First-principles data

crystal, symmetry, system, experimental value, functional, remark, result
LuPd5Al2, I4/mmm, -, -, r²SCAN, -, E_f -1.0 eV atom⁻¹
Hg3MgSeTe3, "P3m1, trigonal", -, -, PBEsol+D3(BJ), doubtful: it includes the strain energy of another functional's geometry, E_f -0.2 eV atom⁻¹
Sc5Ga4, C2/m, -, -, HSE, -, density of states within about 0.2 eV of the Fermi energy 0.474 states/eV per atom
Cd2SSe2Sn, "P-3m1, trigonal", -, -, GGA-PBEsol, -, E_f -0.5 eV atom⁻¹
LiMnRu2, "Fm-3m, cubic", -, -, r²SCAN, not the ground state; doubtful, Debye temperature (elastic) 258.8 K
AgCoRh6, "P4/mmm, tetragonal", -, -, HSE, not the ground state, magnetic moment per atom 0.0 μB/atom
γ′-Co3Ti, -, uniaxial strain ∥ [111]: +0.8%, unstrained Co3Ti (Pm-3m): volume 11.80 Å³/atom (diffraction), CHGNet 0.3.0 (machine-learned potential), -, volume 12 A^3/atom
μ-Co7Nb6, "R-3m, rhombohedral", external pressure of 15 GPa, -, GGA-PBEsol, -, volume 12 A^3/atom
Ba3CaHf2O8, "P-3m1, trigonal", -, -, GGA-PBEsol, -, electron effective mass m* 0.42 m_e
Al2InSb3, "Imm2, orthorhombic", "[010], [100] shear strain component = +1.5%", -, r²SCAN, -, lowest ω_opt(Γ) (< 0 if imaginary) 52.60 cm⁻¹
Pd5Zn3, "Cmmm, orthorhombic", -, -, GGA-PBEsol, -, density ρ 10.78 g/cm³; average distance from each atom to its closest neighbor 2.605 angstrom; a 6.843 angstrom; b 8.122 angstrom; unit-cell parameter c 4.035 angstrom; average nearest-neighbor distance at the 12-coordinate Pd site 2.726 angstrom
In2ZrCl6, R-3, on the lattice of In2ZrBr6, -, HLE17, doubtful, hole conductivity effective mass (directional harmonic mean) 1.372 m_e